DFT results

RbGaO in No. 119 | r2SCAN | net moment 0.0 μB per atom
face-centered cubic Ag | r2SCAN | volume 17 Å³ per atom [expt.: volume = 17.06 Å³/atom (diffraction)]
LaY3 in No. 221 | PBE | net moment 0.0 μB per atom
PbHfGeTe4 in No. 11 | r2SCAN | net moment 0.0 μB per atom
LaAuSi in No. 109, (112) facet | RPBE | adsorption energy of whole N2 in RPBE -0.16 eV
CsLaPt4 in R-3m | r2SCAN+rVV10 | energy of formation -0.7 eV per atom
ScGa3P4 in No. 121 | r2SCAN+rVV10 | calculated band gap 1.6 eV
KCuSc2S4 in No. 160 | r2SCAN | calculated band gap 1.3 eV
NaTaTe2 in No. 194 | r2SCAN | net moment 0.0 μB per atom
LiMgPtSb in F-43m, compare: mixture | LDA | volume in LDA 16.36 Å³ per atom | formation energy in LDA -0.649 eV per atom
Rh2Ga2Ge in No. 164 | r2SCAN | net moment 0.0 μB per atom
CaLa3AlSi5 in No. 38 | r2SCAN | net moment 0.0 μB per atom